DFT results

[PBEsol] Ag₂Cu₃NiSn₂ [No. 38], -1% isotropic strain within the (001) plane (remark: doubtful): energy relative to the unstrained structure = 1.484 meV/atom
[RPBE] SiGe [No. 187]: calculated band gap = 0.4 eV; vs measured: Si0.5Ge0.5 (alloy, amorphous): optical gap = 1.45 eV (film, hydrogenated a-Si,Ge:H, about 50 at.% Ge, glow discharge, Tauc plot)
[LDA] Na2TaNbO6 [R3] (remark: doubtful): directional harmonic mean hole mass ⟨1/mh*⟩⁻¹ = 4.427 mₑ
[HSE06@PBE] In₂Ga₂SSe₃ [No. 156], -0.5% isotropic strain within the (0001) plane: calculated band gap = 1.2 eV
[PBEsol] VSnS4, sheet, -1% biaxial strain in its plane: mean density of states in a window of roughly ±0.2 eV centred on EF = 0.465 states/eV per atom, electron spin polarization in an energy window around EF = 43.78 %, maximum site-projected spin moment = 0.600 Bohr magnetons, energy relative to the unstrained structure = 2.180 meV/atom, mean in-plane 2D stress (positive = tensile) = -0.923 N/m
[PBEsol] L12 Fe₃Ga, +1.5% isotropic strain within the (001) plane: atomic volume = 12 Å^3/atom; vs measured: unstrained Fe3Ga (Pm-3m): volume = 12.67 Å³/atom (diffraction)
[PBEsol] tungsten trisulphide [No. 221]: formation energy = 0.0 eV per atom
[PET-OMat-S (machine-learned potential)] Sn₆C₅ [No. 12]: G_Hill = 62.93 GPa, Young's modulus (Voigt–Reuss–Hill average) = 153.0 GPa
[PBE] Na₂Ti₂Sb₂O [No. 139], -1.2% isotropic strain within the (001) plane: magnetization M = 0.1 μ_B/atom
[PBEsol] Sr₂Cu₂SiGe [No. 25]: mean density of states in a window of roughly ±0.2 eV centred on EF = 0.574 states/eV per atom
[PBEsol] LAO [No. 140], +3% [110]/[001] shear strain (remark: doubtful): directional harmonic mean hole mass ⟨1/mh*⟩⁻¹ = 0.999 mₑ
[LDA] HfWO₂ [No. 174] (remark: doubtful: it includes the strain energy of another functional's geometry): formation energy = -1.8 eV per atom
[PET-OMat-S+D3(BJ) (machine-learned potential)] vacancy-ordered double perovskite cesium hexachlorohafnate: atomic volume = 31 Å^3/atom
[HSEsol] Mg₆SeTe₅ [No. 156]: calculated band gap = 2.7 eV
[PBE] MgBiSbSe₄ [No. 12], ε_[100] = -1%, uniaxial: energy relative to the unstrained structure = 0.377 meV/atom, applied uniaxial stress (σ > 0 for tension) = -0.409 GPa
[PBE] Na₂PtO₂ [No. 71], +2.4% isotropic strain within the (001) plane: atomic volume = 15 Å^3/atom; vs measured: unstrained Na2PtO2 (Immm): volume = 13.71 Å³/atom (diffraction)
[PBE] TiCo₆Ge₃Si₃ [No. 156], -3% biaxial strain in (0001), no Poisson relaxation: mean density of states in a window of roughly ±0.4 eV centred on EF = 0.701 states/eV per atom, electron spin polarization in an energy window around EF = -1.14 %, maximum site-projected spin moment = 0.317 Bohr magnetons, energy relative to the unstrained structure = 30.94 meV/atom, ⟨σ∥⟩ (tension positive) = -14.52 GPa
[PBE] RbTeSeO₆ [No. 74]: volumetric mass density = 4.921 g/cm3, mean distance to the closest neighbouring atom = 2.059 Å, length of lattice vector a = 7.089 Å, b = 7.271 Å, lattice parameter c = 10.16 Å, Rb-site bond length averaged over the 6 nearest neighbours = 3.075 Å
[PET-OMat-S (machine-learned potential)] sulvanite-type copper tantalum selenide, ε_[111] = +1.6%, uniaxial: energy relative to the unstrained structure = 0.735 meV/atom, applied uniaxial stress (σ > 0 for tension) = 0.648 GPa
[r²SCAN] Pd₆GeBi [No. 166], +3% isotropic strain within the (0001) plane: atomic volume = 17 Å^3/atom
[PBE+D3] antimony sulfobromide [No. 62], -1% isotropic strain within the (010) plane: directional harmonic mean hole mass ⟨1/mh*⟩⁻¹ = 0.633 mₑ
[PBEsol] LaNi2BiSi [I4mm], on the lattice of LaNi2SnSi: mean density of states in a window of roughly ±0.2 eV centred on EF = 0.521 states/eV per atom
[r2SCAN+D3(BJ)] PbHgTe₂ [No. 156] (remark: doubtful): formation energy = -0.2 eV per atom
[LDA] antimony(III) telluride [No. 62] (remark: doubtful: the k-points may have missed a band edge, or a crossing of bands): calculated band gap = 0.3 eV; vs measured: Sb2Te3 (layered quintuple-layer structure, R-3m): band gap = 0.2 eV (scanning tunneling spectroscopy)
[PBE] indium monotelluride-I, pressure: 6 GPa: dilatation ΔV/V = -17.21 %
[PBE+rVV10L] Ru₂Si [No. 189], pressure: 5 GPa: mean density of states in a window of roughly ±0.2 eV centred on EF = 0.720 states/eV per atom
[PBE] HZO [No. 7], ε_[010] = -1%, uniaxial: length of lattice vector a = 5.121 Å, b = 5.025 Å, lattice parameter c = 5.316 Å, volumetric mass density = 8.101 g/cm3, mean distance to the closest neighbouring atom = 2.070 Å, shortest Zr–neighbor distance in the first coordination shell = 2.028 Å
[LDA] aluminium tantalate [No. 115]: volumetric mass density = 7.936 g/cm3, mean distance to the closest neighbouring atom = 1.893 Å, length of lattice vector a = 3.354 Å, lattice parameter c = 5.057 Å, Al-site bond length averaged over the 4 nearest neighbours = 1.894 Å; vs measured: AlTaO4 (alumotantite, Pbcn): density = 7.47 g/cm³
[PBE0@PBE] defect chalcopyrite mercury gallium selenide, -2% isotropic strain within the (001) plane: calculated direct gap Eg,dir = 2.474 eV; vs measured: unstrained HgGa2Se4 (thiogallate, I-4): smallest direct gap = 1.95 eV (300 K, optical)
[SCAN] VGe3 [Pm-3n]: mean density of states in a window of roughly ±0.2 eV centred on EF = 0.512 states/eV per atom, electron spin polarization in an energy window around EF = -5.48 %, maximum site-projected spin moment = 1.841 Bohr magnetons
[PBE+D3(BJ)] WMoS₄ [No. 160], +1.2% isotropic strain within the (0001) plane: perpendicular strain ε⊥ along the (0001) normal = -0.624 %
[r²SCAN] CaCH2O3Cl [C2/m], -1% biaxial strain in the (001) plane: first-shell C bond distance (max.) = 1.259 Å, perpendicular strain ε⊥ along the (001) normal = 0.840 %